Computed values

With DFT-PBEsol, we obtain for Si₃Sn in Fm3̄m an electronic DOS in a window of about ±0.2 eV centered on the Fermi energy of 0.527 states/eV per atom and an average vF of 12.91 10⁵ m/s.
Calculations on ZnNiLa₂Sb₄ in P4̄m2 (at 4 GPa) with DFT-PBEsol yield a volume of 22.9 A^3/atom.
Calculations on B₂Al₅P₂As₅ in R3m with DFT-PBE yield a conduction-band effective mass of 0.11 m₀.
Calculations on FeRu in Pm-3m (-1% biaxial strain in the (001) plane) with CHGNet 0.3.0 (machine-learned potential) yield a ΔE vs. the undeformed cell of -0.197 meV/atom and an average in-plane normal stress (+ tensile, − compressive) of 0.198 GPa.
Calculations on CaC2-type strontium dicarbide (+1.5% uniaxial strain along [110]) with DFT-PBE (remark: without LO-TO splitting) yield a highest Γ-point phonon frequency of 1860 1/cm. Experimentally, unstrained SrC2 (I4/mmm) has a highest zone-centre phonon of 1850 cm⁻¹ (powder).
With PET-OMat-S (machine-learned potential), we obtain for vacancy-ordered double perovskite cesium hexachlorostannate(IV) in Fm3̄m a volume of 34.6 A^3/atom. Experiment gives it a volume of 30.78 Å³/atom (diffraction).
Calculations on MgCdTe₂ in P6̄m2 with DFT-PBEsol yield an electronic DOS in a window of about ±0.2 eV centered on the Fermi energy of 0.627 states/eV per atom.
With DFT-PBEsol, we obtain for Sn₂In₃Ni₃ in Pmm2 a density ρ of 7.996 g cm⁻³, a mean NN distance of 2.510 Å, an a of 4.569 Å, a b of 7.456 Å, a unit-cell edge length c of 4.620 Å and an avg. NN distance at the In site (12 neighbors) of 3.119 Å.
Calculations on cubic potassium silicofluoride in Fm3̄m with DFT-PBEsol (remark: doubtful) yield a hole effective mass mh* harmonically averaged over directions of 5.450 m₀.
Calculations on WV₈Ta₃ in R3m (-2.4% biaxial strain in the (0001) plane) with LAK yield an electronic DOS in a window of about ±0.4 eV centered on the Fermi energy of 0.689 states/eV per atom.
With DFT-PBE, we obtain for Ni₂LuLaO₆ in Imm2 (spins alternating (110) planes) a magnetic moment of 0.00 Bohr magnetons per atom.
Calculations on Zn₃CaO₄ in Cm with DFT-PBEsol yield a density ρ of 4.776 g cm⁻³, a mean NN distance of 1.995 Å, an a of 12.13 Å, a b of 3.373 Å, a unit-cell edge length c of 5.771 Å and an angle between the a and c axes of the conventional cell of 117.8 degrees.